DFT results

LDA run on Cu2 O4 Sc1 Y1 [P-3m1, trigonal] finished: computed electronic band gap = 2.5 eV
HSE run on epsilon-Ag3Sn [Pmmn, orthorhombic], +2% isotropic strain within the (001) plane finished: computed electronic band gap = 0.0 eV; vs measured: unstrained Ag3Sn (Pmmn): band gap = 0 eV (a metal, no gap)
CAM-B3LYP run on C4 Cu1 N4 Ni1 [Cmcm, orthorhombic] finished: computed electronic band gap = 7.1 eV; vs measured: band gap = 2.7 eV (powder, diffuse reflectance edge)
HSE run on Cd1 I1 Li1 Se1 [R3m, rhombohedral], with the lattice vectors of LiHgSeI finished: computed electronic band gap = 2.3 eV